Computed values

MnPd3 (No. 166) | HSE06 | calculated electronic band gap 0.00 eV
AuHRb2 (No. 166), on the lattice of Cs2AuH | DD-PBE0 | calculated electronic band gap 4.02 eV
HfMg2Zn3 (No. 123) | mBEEF | calculated electronic band gap 0.00 eV
MgO2Zn (No. 115), at 4.5 GPa | r2SCAN | calculated electronic band gap 2.61 eV; vs lab value: MgO2Zn (alloy, P63mc): band gap 4.5 eV (film)
cubic antiperovskite Sr3SiO (Pm-3m) | HSE06 | calculated electronic band gap 0.27 eV; vs lab value: Sr3SiO (Pnma): band gap 0.84 eV (powder, diffuse reflectance)
As2NbO10Ta (No. 38) | HSE06 | calculated electronic band gap 4.96 eV
SbZn2 (No. 194) | HSE06 | calculated electronic band gap 0.00 eV
AlGaO8Sb2 (No. 3), -0.5% biaxial strain in the (001) plane | r²SCAN-L | calculated electronic band gap 2.23 eV
BaCu2Mg2 (No. 139), +1.5% uniaxial strain along [001], other dimensions held | r2SCAN | calculated electronic band gap 0.00 eV
CaN2O2Sc2Sr (No. 6) | HSE06 | calculated electronic band gap 3.08 eV
BiLuO4 (No. 15) | DD-r²SCANH | calculated electronic band gap 2.35 eV
AgYZn (No. 187) | HSEsol+SOC | calculated electronic band gap 0.00 eV
Cd3Mg2S3Se2 (No. 160), -3% biaxial strain in the (0001) plane | r2SCAN | calculated electronic band gap 1.30 eV
MoNb3W (No. 63) | HSEsol | calculated electronic band gap 0.00 eV
BiFeTe (No. 14) | HSE06 (remark: doubtful: the cells may differ in a second way, such as a distortion that only some of them made, so their differences needn't come from the stated change) | calculated electronic band gap 0.69 eV
BeCd4SSe4 (Imm2) | HSE06 | calculated electronic band gap 1.77 eV